With DFT (PBEsol), we obtain for Ba5Al5Pb (#187) a logarithmic average phonon frequency ω_log of 10.6 meV, an intrinsic London penetration depth of 99 nm, an intrinsic coherence length ξ0 of 2804 nm and a λep⟨(ħω)²⟩ of 96 meV².
With HSE06 hybrid DFT, we obtain for titanium pyroarsenate (#5) a computed smallest direct gap of 4.93 eV.
Calculations on NaSrAs (#189) with r2SCAN+rVV10 yield a crystallographic density Dx of 3.85 g cm⁻³, an energy relative to the most stable decomposition products of -78 meV per atom and a cohesive energy of 3.12 eV per atom.
With r2SCAN, of the electrons alone, at long wavelengths, we obtain for cotunnite-type ZrO2 (Pnma) a real part of the refractive index of 2.401 and a birefringence of 0.038. Measurements on ZrO2 (phase not stated) find a refractive index of 2.05 and a size of the birefringence of 0.07.
Calculations on CaAc2O3Te (#12) with r2SCAN meta-GGA yield a crystallographic density Dx of 7.17 g cm⁻³, an energy relative to the most stable decomposition products of 83 meV per atom and a cohesive energy of 6.03 eV per atom.
With HSE06 with spin-orbit coupling, we obtain for PbBiO2Br (I4mm) a HSE06+SOC band gap of 2.38 eV, a HSE06 spin splitting at the valence band maximum of 53 meV, a conduction-band-edge spin splitting calculated with HSE06 of 90 meV, an αR (CBM, HSE06) of 1.08 eV Å, a fraction of the CBM spin texture along a single axis (HSE06) of 50 % and an overall uniaxial spin fraction at the conduction band minimum in HSE06 of 50 %. In the lab, PbBiO2Br (alloy, I4/mmm) shows a band gap of 2.47 eV (optical absorption edge).
Calculations on Na2GeSeCl2 (Pmn21) with r2SCAN meta-GGA yield an electronic contribution to the dielectric constant from r2SCAN of 8.37.
Calculations on lutetium oxyfluoride (#14) with HSE06 hybrid DFT yield a computed band gap Eg of 6.44 eV.